Calculated properties

r2SCAN+SOC predicts that LaGeGa (space group I-4m2) (on the lattice of LaGeSi) has a density of states within about 0.2 eV of the Fermi level of 0.363 states/eV per atom. LDA predicts that SnSi3C4 (space group P-43m) (-1.6% uniaxial strain along [111]) has a volume of 11 Å³ per atom. PET-OMat-S (machine-learned potential) gives RuCoNiSi6 (space group Imm2) (remark: without LO-TO splitting) a highest zone-center phonon frequency of 362 cm⁻¹. GGA-PBE predicts that cubic BaPbCrNbO6 (space group F-43m) has a net magnetic moment of 0.3 μB per atom. GGA-PBEsol gives Hf3Ti2NbN6 (space group Amm2) a volume of 11 Å³ per atom. LDA gives Ti4Ge3C (space group P-43m) a density of 4.473 g/cm³, a mean distance to the nearest neighbour of 2.151 Å, a lattice constant a of 5.388 Å and a mean distance from the Ti site to its first shell of neighbours of 1.949 Å. When BaTeO3 (P21/m) is measured, the volume is 18.76 Å³/atom (diffraction). PET-OMat-S (machine-learned potential) predicts that monoclinic BaTeO3 (barium tellurite) (space group P2_1/m) has a volume of 20 Å³ per atom. AM05 predicts that orthorhombic In2Ga2AlN5 (space group C222_1) (+1% strain applied along the [010] axis) has a hole mass (harmonic mean over directions) of 0.270 m_e. GFN1-xTB (tight binding) gives CuAu-ordered InGaP2 (space group P-4m2) (+2% biaxial strain in the (001) plane, other dimensions held) an energy relative to the unstrained cell of 9.002 meV/atom and a mean in-plane stress, positive in tension of 2.867 GPa. SevenNet-0 (machine-learned potential) predicts that TaNb2C3 (space group Cm) has a volume of 11 Å³ per atom. Measurements on unstrained FeBr2 (P-3m1) find a saturation moment per atom of 1.416 μB (in a saturating field, 4.2 K, magnetization above the metamagnetic transition at 3.15 T). GGA-PBE gives CdI2-type iron(II) bromide (space group P-3m1) (keeping the CoBr2 lattice) a net magnetic moment of 1.3 μB per atom. WC predicts that tetragonal SnSi3Se8 (space group P-4) has a mean electron effective mass of 0.40 electron masses. r²SCAN gives tetragonal NdOI (space group P4/nmm) a calculated band gap of 1.6 eV. MACE-MPA-0 (machine-learned potential) predicts that rhombohedral In2Ga3Sb5 (space group R3m) (remark: without LO-TO splitting) has a highest zone-center phonon frequency of 195 cm⁻¹. MACE-MPA-0 (machine-learned potential) predicts that monoclinic Zn2SeTe (space group P2) (under biaxial strain of +2.4% in the (100) plane, other dimensions fixed) has an energy relative to the unstrained cell of 11.30 meV/atom and a mean in-plane stress, positive in tension of 2.989 GPa. In experiments on unstrained SiC (cubic, F-43m), the smallest direct gap is 6.0 eV (300 K). HSE06@PBE predicts that hexagonal SiC (silicon carbide) (space group P6_3mc) (+1.6% (0001) biaxial strain) has a calculated smallest direct gap of 4.099 eV. r²SCAN predicts that Ga2AlSb3 (space group P3m1) has a hole mass (harmonic mean over directions) of 0.101 m_e. GGA-PBEsol gives La2AuAs3Si3 (space group Amm2) (at 1 GPa) a lattice constant a of 4.236 Å, a lattice constant b of 4.080 Å, a lattice constant c of 22.11 Å, a density of 6.811 g/cm³, a mean distance to the nearest neighbour of 2.565 Å and a mean distance from the As site to its first shell of neighbours of 2.769 Å. HSE06@PBE predicts that a 2D form of BiSbTe3 has an ionization potential of 5.4 eV. SevenNet-0 (machine-learned potential) gives NbGe3O8 (space group R-3m) (at 2.5 GPa) a volume of 10 Å³ per atom. As measured, unstrained Cu2O (Pn-3m) has a volume of 12.96 Å³/atom (diffraction). rigid-ion Morse (force field) predicts that Cu2O (space group Pn-3m) (+2.4% biaxial strain in the (111) plane) has a volume of 13 Å³ per atom. PET-OMat-S (machine-learned potential) gives tetragonal CaZnTe2Se8 (space group I-4) (at a pressure of 4 GPa) a volume of 25 Å³ per atom. r²SCAN gives trigonal Sr2H3I (space group P-3m1) (+2% strain applied along the [1-100] axis) a mean electron effective mass of 0.55 electron masses. AM05 gives brannerite-type cadmium metavanadate (space group C2/m) (under biaxial strain of +3% in the (010) plane, other dimensions fixed) a mean electron effective mass of 1.80 electron masses. PW91 gives monoclinic AuCu3Ge4 (space group P2/m) a density of states within about 0.2 eV of the Fermi level of 0.348 states/eV per atom. PBE+D3(BJ) predicts that hexagonal WMoSe2Te2 (space group P-6m2) has an elastic constant C13 of 15.12 GPa, an elastic constant C33 of 70.92 GPa, an elastic constant C44 of 27.45 GPa and a Poisson's ratio (Hill average) of 0.183. In experiments on YTaO4 (C2/c), the band gap is 5.0 eV (transmittance). r²SCAN predicts that tetragonal YTaO4 (yttrium tantalate) (space group I4_1md) has a calculated smallest direct gap of 3.993 eV. PET-OMAD-S (machine-learned potential) predicts that tetragonal CaPd2Ge2 (space group I4/mmm) (+1.5% (001) biaxial strain) has an energy relative to the unstrained cell of 2.568 meV/atom and a mean in-plane stress, positive in tension of 1.400 GPa. Experiment gives Al0.5In0.5N (alloy, wurtzite, P63mc) an optical gap of 2.56 eV (film, sputtered on sapphire, degenerate n-type 10^20-10^21 cm-3, Burstein-Moss shifted). PBE0@PBE predicts that rhombohedral InAlN2 (space group R3m) has a calculated smallest direct gap of 2.388 eV. optB88-vdW gives monoclinic HfTa2C3 (space group P2_1/m) (remark: doubtful: it includes the strain energy of another functional's geometry) an energy relative to the P2/m order of -9.369 meV/atom. In experiments on unstrained Pd3Fe (Cu3Au type, Pm-3m), the saturation moment per atom is 1.06 μB (300 K). GGA-PBE predicts that L12 Pd3Fe (space group Pm-3m) (+2.4% (001) biaxial strain) has a net magnetic moment of 1.1 μB per atom. GGA-PBE gives tetragonal TaSiAs (space group P4/nmm) a lowest optical phonon at the zone centre (negative if imaginary) of 90.81 cm⁻¹.